Calculated properties

* Ba-Ag compound BaAg2 (P6/mmm), (11-20) face, 12.0 Å thick: HSE12 calculated band gap 0.00 eV
* Mo-Pt-Pd compound MoPtPd, (110)-cut slab, roughly 11 angstroms thick, using the ordered phase's crystallographic axes, outermost palladium atoms replaced by silver: HSEsol calculated band gap 0.00 eV
* Mg-La-Zn-In compound MgLaZnIn2 (I-4m2): MS0 calculated band gap 0.00 eV
* CsRbAg6Te4 (C2/m): HSE calculated band gap 2.73 eV
* Pt (Fm-3m), (001) surface, 9.8 Å film: HSE calculated band gap 0.00 eV [observed: bulk Pt (Fm-3m): band gap 0 eV (a metal, no gap)]
* Ag-Cu compound Ag4Cu (I4/m), (1 0 0) face, 9.5 Å thick: HSE12 calculated band gap 0.00 eV
* TaNb2Ge2 (P4/mbm), (100) surface, 10.2 Å film: HSE calculated band gap 0.00 eV
* Mo-Ru-Ni compound Mo2Ru3Ni (P3m1), (11-20) face, 5.4 Å thick: HSE calculated band gap 0.00 eV
* indium hafnium oxide (In4Hf3O12) (P1): HSE calculated band gap 4.23 eV
* Y4Ir2Pd (R-3m), (10-11) surface, 12.3 Å film: r²SCAN calculated band gap 0.00 eV
* Ba-Pt-Ni-Al compound BaPtNiAl5 (Imm2), (1 0 0) face, 4.1 Å thick: WC calculated band gap 0.00 eV
* Li6VSbO8 (P2): GGA-PBEsol calculated band gap 2.19 eV